LiH2C5O4 (P-1): calculated and measured properties

Volume: calculated: r²SCAN 10.49 Å³/atom | experiment: 10.37 Å³/atom (150 K, diffraction)